Calculations on Mg2GeSe4 (Fd-3m) (pressure: 3 GPa) with PET-MAD-S 1.6 (machine-learned potential) yield a lowest zone-center optical phonon frequency (negative if imaginary) of 63.17 cm⁻¹.
Calculations on Cd5SSe3Te (R3m) (+2.4% uniaxial strain along [11-20]) with PBE0+SOC yield an average volume per atom of 30 A^3/atom.
Calculations on Co2Fe3 (C2/m) (+1.2% isotropic strain within the (001) plane) with HSE yield an average volume per atom of 12 A^3/atom.
Calculations on LaAuSe2 (Pnnm) with HSE yield a calculated smallest direct gap of 2.405 eV.
Calculations on V4Rh4Ga2BiSb (I-4) (in the Nb4Rh4Ga2BiSb lattice) with HSE yield an average nearest-neighbor distance of 2.532 angstrom and a mean bond length between the V site and its 10 nearest neighbours of 2.872 angstrom.
With r²SCAN, we obtain for CsTiO6Cl (P312) (+2.4% biaxial strain in the (0001) plane) an energy difference ΔE with respect to the unstrained lattice of 13.32 meV/atom and an average in-plane stress (σxx + σyy)/2 (tensile > 0) of 5.581 GPa.
Calculations on ZrTaC2 (R-3m) with rev-vdW-DF2 yield an average volume per atom of 12 A^3/atom.
With r²SCAN, we obtain for rock-salt calcium telluride (Fm-3m) (+3% isotropic strain within the (110) plane) an average volume per atom of 34 A^3/atom. Experimentally, unstrained CaTe (Fm-3m) has a volume of 31.93 Å³/atom (diffraction).
With HSE, we obtain for Sb3Al2N5 (I-4m2) (in the In3Al2N5 lattice) a N(E) within ~0.2 eV of EF of 0.268 states/eV per atom.
Calculations on LuBiO3 (R-3) (pressure: 2 GPa) with GGA-PBEsol yield a lowest zone-center optical phonon frequency (negative if imaginary) of 102.1 cm⁻¹, an ε∞ (isotropic average) of 5.697, a polarization-averaged long-wavelength refractive index of 2.387 and an extraordinary minus ordinary refractive index of -0.054.
Calculations on SrSnN2 (I-42d) with r²SCAN yield an average volume per atom of 17 A^3/atom.
Calculations on MgHfIrAl (F-43m) (in the MgHfIrGa lattice) with HSE (remark: without LO-TO splitting) yield a highest phonon wavenumber at q = 0 (without LO–TO splitting) of 331 cm⁻¹.